Simulation summary

compound & symmetry & system & method & remark & result & expt. \\
\hline
Ga5As3Sb2 & Cm & neutral vacant arsenic site (Va_As) (site 1 of 3), 30-atom simulation cell, with respect to the elemental phases & PET-OMat-S (machine-learned potential) & - & E_form 2.83 eV & - \\
Sr2HfSnO6 & I4/m & - & DFT (PBE) & - & volume 13.8 Å^3/atom & - \\
trigonal Te(0001) slab & - & t_film = 17.9 Å & PBEsol+D3(BJ) & - & E_vac − E_CBM 5.08 eV & Te (hexagonal, P3121): electron affinity = 4.44 eV \\
Ca2Pt3O8 & R-3m & - & DFT (LDA) & - & bulk modulus 141 GPa & - \\
BN & Fmm2 & - & DFT (LDA) & - & m_e* 0.46 m_0 & - \\
polar orthorhombic ZrO2(100) slab & - & t_film = 5.2 Å & HSE06@PBE & - & ionization potential (IP) 8.56 eV & - \\
Ca4CTeI2 & C2/m & - & DFT (PBE) & - & a-axis lattice constant 15.16 Å; b-axis lattice constant 4.164 Å; c 7.761 Å; crystal density 3.815 g cm⁻³; average nearest-neighbor distance ⟨d_NN⟩ 2.797 Å; β angle of the conventional unit cell 100.2 ° & - \\
MoRuAl4 & Cmmm & (100) surface, 6.8 Å film & vdW-DF-cx & doubtful: it includes the strain energy of another functional's geometry & E_surf 1.99 J/m^2 & - \\
AlPb & C2/m & - & DFT (PBEsol) & - & volume 23.8 Å^3/atom & - \\
ZrTiS4 & P-3m1 & - & HSE03 & - & calculated largest energy gap near the Fermi level 0.825 eV; calculated energy gap between occupied and unoccupied states 0.825 eV & - \\
SrGaSiH & P3m1 & (11-20) surface, 8.4 Å film & rSCAN & doubtful: it includes the strain energy of another functional's geometry & E_surf 0.89 J/m^2 & - \\
SnSb2S2Te2 & R3m & nanosheet, N = 2 layers & DFT (r2SCAN) & - & calculated lowest direct bandgap 0.189 eV & - \\
Zn2Zr4NiPdIn2 & Amm2 & - & SevenNet-l3i5 (machine-learned potential) & doubtful: it relaxed to a cell whose proportions differ from the given one's by over 8% & bulk modulus 97 GPa & - \\
Cs2SiCl2F4 & I4/mmm & - & r2SCAN+rVV10 & doubtful: it includes the strain energy of another functional's geometry & enthalpy of mixing ΔH_mix from the Fm-3m end members Cs2SiF6 and Cs2SiCl6 5.599 meV per atom & - \\
Ga4AlP5(100) slab & I-4m2 & t_film = 5.8 Å & RPBE & doubtful: it includes the strain energy of another functional's geometry & E_surf 0.75 J/m^2 & - \\
HfNb2VC4 & R3m & neutral vacant niobium site (Va_Nb) (site 1 of 2), 32-site supercell & DFT (LDA) & - & mean density of states in a window of roughly ±0.4 eV centred on E_F 0.348 states/eV per atom & - \\
In2TeSe & P63mc & - & rev-vdW-DF2 & without LO-TO splitting & highest-frequency Γ mode without LO–TO splitting 204 cm^-1 & - \\
TiSiC2 & P63mc & - & PW91 & - & calculated largest energy gap near the Fermi level 1.022 eV; calculated energy gap between occupied and unoccupied states 1.022 eV & - \\
TiMoSe4 & Pmma & sheet, 4 layers & PBE+D3(BJ) & - & cleavage energy E_cl 0.59 J/m^2 & - \\
MgZn2Te3 & P-4m2 & neutral Zn vacancy (site 1 of 2), 24-atom cell & DFT (PBEsol) & - & average displacement of first-nearest-neighbor atoms away from the defect site -0.201 Å; largest host-atom relaxation distance 0.259 Å & - \\
SnSiO4(010) slab & Cmmm & t_film = 9.7 Å & PET-OMAD-S (machine-learned potential) & - & E_surf 1.35 J/m^2 & - \\
Ta2NbC3(010) slab & Immm & t_film = 9.0 Å & DFT (PBE) & - & E_surf 1.51 J/m^2 & - \\
Ga5As2Sb3(11-20) slab & R3m & t_film = 8.4 Å & DFT (PBE) & - & E_vac − E_CBM 3.93 eV & - \\
Al2NP & R3m & - & DFT (PBE) & without LO-TO splitting & highest-frequency Γ mode without LO–TO splitting 632 cm^-1 & - \\
ScAl3O6(10-10) slab & P-3m1 & t_film = 10.9 Å & DFT (PBE) & - & average nearest-neighbor distance ⟨d_NN⟩ 1.879 Å; film thickness (nucleus to nucleus) 10.50 Å; minimum nearest-neighbour distance 1.760 Å & - \\
malayaite (CaSnSiO5) & - & - & HSE03 & - & calculated bandgap energy 4.96 eV & - \\
B11 TiCu(001) slab & - & t_film = 17.5 Å & WC & - & mean density of states in a window of roughly ±0.2 eV centred on E_F 0.944 states/eV per atom & - \\
NbWSi4(100) slab & C2/m & t_film = 16.1 Å & MACE-MPA-0 (machine-learned potential) & - & E_surf 1.96 J/m^2 & - \\
In2GaAl3P6 & Cm & - & hybrid DFT (HSE06) & doubtful: it includes the strain energy of another functional's geometry & enthalpy of mixing ΔH_mix from the R3m end members GaAlP2 and InAlP2 -1.446 meV per atom & - \\
NaLiCuW2O8 & P1 & - & DFT (PBE) & doubtful & hole eff. mass (directional harmonic avg.) 1.594 m_0; enthalpy of mixing ΔH_mix from the P-1 end members Li2CuW2O8 and Na2CuW2O8 7.833 meV per atom & - \\
PbSnTe2 & P4/mmm & - & hybrid DFT (HSE06) & - & calculated lowest direct bandgap 0.345 eV & - \\
ScCuS2(11-20) slab & P3m1 & t_film = 7.5 Å & hybrid DFT (HSE06) & - & calculated bandgap energy 2.56 eV & bulk ScCuS2 (P3m1): band gap = 2.05 eV (powder, diffuse reflection spectroscopy) \\